DFT-PBE gives trigonal GeSi₉Sn₂ (P31m) a ΔH_mix relative to SnSi₃ (P3m1) and GeSi₃ (P3m1) of -2.249 meV atom⁻¹.
DFT-PBE predicts that the tetragonal Pt₂Si(100) surface (I4/mmm) (film thickness 3.9 Å) (remark: doubtful: it includes the strain energy of another functional's geometry) has a specific surface energy of 1.56 J/m2.
DFT-PBEsol predicts that rhombohedral InO₆TlV₂ (R3) has a density of 3.570 g/cm³, a mean NN distance of 1.774 Å, an a of 5.928 Å, a c of 23.71 Å, a mean interatomic distance between indium and its 3 nearest neighbouring atoms of 2.048 Å and a mean interatomic distance between thallium and its 3 nearest neighbouring atoms of 2.188 Å.
rVV10 predicts that Sn2SiGeO8 (Immm) has a volume per atom of 10.8 Å³ per atom.
WC predicts that cadmium at the aluminum position (Cd_Al) in tetragonal Al₄AsPSb₂ (P4̄2m) (1-in-16 replacement) (remark: doubtful: it includes the strain energy of another functional's geometry) has a substitutional energy of 0.94 eV.
DFT-PBE predicts that the tetragonal CdNa₂S₄Sn(001) surface (I4̄2m) (film thickness 9.9 Å) has a calculated energy band gap of 0.43 eV.
SevenNet-0+D3(BJ) (machine-learned potential) gives the (110) surface of Cs3BrI2 (P4/mmm) (9.4 Å film) a specific surface energy of 0.16 J/m2.
DFT-r2SCAN gives cubic Br₃ClCu₄ (P4̄3m) (remark: doubtful) a one-third of the trace of the high-frequency dielectric tensor of 4.965 and a zero-frequency electronic refractive index (directional average) of 2.228.
PET-OMAD-S+D3(BJ) (machine-learned potential) predicts that cubic SSe₃Sr₄ (Pm3̄m) has a formation energy from the elements of -2.18 eV per atom.
HSE06@PBE gives a neutral native oxygen interstitial (Oᵢ) in α-O₂Te (24-site supercell) a calculated largest spacing between adjacent energy levels near the Fermi level of 3.167 eV and a calculated gap between the highest occupied and lowest unoccupied levels of 3.167 eV. As measured, undoped O2Te (α, P41212) has an optical gap of 3.75 eV.
DFT-PBEsol predicts that rhombohedral Sb (R3̄m) (remark: doubtful) has a density of states N(E) averaged over approximately E_F ± 0.4 eV of 0.219 states/eV per atom.
MACE-MPA-0 (machine-learned potential) gives the tetragonal AgLaOS(100) surface (P4/nmm) (film thickness 4.1 Å) a specific surface energy of 0.61 J/m2.
DFT-PBEsol predicts that the hexagonal CdCu₂Sn(112̄0) surface (P6̄m2) (film thickness 6.3 Å) has a density of states N(E) averaged over approximately E_F ± 0.2 eV of 0.522 states/eV per atom.
PBE+D3(BJ) predicts that a 2D slab of trigonal As₂C₂Te (P3̄m1) (1-layer slab) has a cleavage energy E_cl of 0.73 J/m2.
HSE06+D3(BJ) gives the (0001) surface of hexagonal Gd2O3 (P-3m1) (5.8 Å film) a calculated energy band gap of 4.84 eV. Measurements on bulk Gd2O3 (bixbyite, Ia-3) find a band gap of 5.3 eV.
DFT-PBE predicts that the orthorhombic TiW(010) surface (Cmmm) (film thickness 11.4 Å) has a specific surface energy of 2.40 J/m2.
rev-vdW-DF2 gives a 2D slab of orthorhombic BrClIn₂ (Amm2) (1-layer slab) a directionally averaged hole effective mass (harmonic mean) of 0.597 m0.
MACE-MPA-0+D3(BJ) (machine-learned potential) predicts that a neutral native oxygen interstitial (Oᵢ) in orthorhombic Ba₂O₆TiZr (Pmm2) (40-atom cell, chemical potentials of the pure elements) has a formation energy E_f of 1.15 eV.
DFT-PBEsol predicts that antimony at the magnesium position (Sb_Mg) in tetragonal F₂Mg ((001)-oriented, in-plane biaxial strain of -2.4%, 1 of 8 sites doped) has a calculated largest spacing between adjacent energy levels near the Fermi level of 3.032 eV and a calculated gap between the highest occupied and lowest unoccupied levels of 0.709 eV. When undoped F2Mg (P42/mnm) is measured, the band gap is 12.4 eV (reflectance).
DFT-PBE predicts that orthorhombic Sn (Imma) has a density of states N(E) averaged over approximately E_F ± 0.2 eV of 0.493 states/eV per atom and a Fermi-surface average of v_F of 12.39 10⁵ m/s.
DFT-PBE predicts that a neutral yttrium vacancy defect (v_Y) in rhombohedral Al₂LaO₆Y (R32) (40-atom cell, chemical potentials of the pure elements) has a formation energy E_f of 11.61 eV.
DFT-PBE predicts that the orthorhombic HfPtSi(010) surface (Pnma) (film thickness 7.8 Å) has a vacuum work function of 4.52 eV.
DFT-r2SCAN gives trigonal Al₃Ni₂Ru (P3̄m1) (remark: doubtful: it includes the strain energy of another functional's geometry) a ΔH_mix relative to RuAl (Pm3̄m) and NiAl (Pm3̄m) of 0.035 meV atom⁻¹.
DFT (LDA) predicts that a neutral zinc vacancy defect (v_Zn) in pyrite-type Se₂Zn (24-atom supercell, Zn-rich conditions) (remark: doubtful: it includes the strain energy of another functional's geometry) has a formation energy E_f of 1.92 eV.
optB88-vdW predicts that a neutral hafnium vacancy defect (v_Hf) in hexagonal HfZr (P6̄m2) (36-atom supercell, Hf-rich conditions) (remark: doubtful: it includes the strain energy of another functional's geometry) has a formation energy E_f of 2.25 eV.
DFT-PBE gives tetragonal PtTi₂Zn (P4mm) a volume per atom of 15.8 Å³ per atom.
MEAM (force field) predicts that the β-Co(111) surface (film thickness 16.1 Å) has a specific surface energy of 2.09 J/m2. Experiment gives Co (Fm-3m) a mean surface energy of 2.282 J/m² (high temperature, near melting point).
PBE+D3(BJ) gives a 2D slab of monoclinic Mo₄S₃Se₅ (Cm) (2-layer) (remark: doubtful) an electron affinity of 3.88 eV.
WC predicts that monoclinic O₈SiSn₃ (C2/m) has a volume per atom of 11.2 Å³ per atom.
DFT-PBEsol gives tin at the iron position (Sn_Fe) in rhombohedral Bi₂FeO₆Sc (R3) (1-in-4 replacement) (remark: not the ground state) an a of 5.676 Å, a c of 14.14 Å, a mean dopant–neighbour distance over the 6 closest atoms of 2.072 Å and a per-atom volume change ΔV/V_0 of 1.772 %.
MACE-MPA-0 (machine-learned potential) predicts that neutral gallium on the arsenic site (Ga_As) (next to 4 Ga) in orthorhombic AlAs₅Ga₄ (Imm2) (30-atom cell, chemical potentials of the pure elements) has a formation energy E_f of 1.32 eV.
DFT-PBEsol gives the tetragonal Pb₃S₂Se(110) surface (I4/mmm) (film thickness 9.0 Å) a mean NN distance of 2.882 Å, a z_max − z_min of the slab's atomic positions of 5.953 Å and a shortest interatomic distance d_min of 2.828 Å.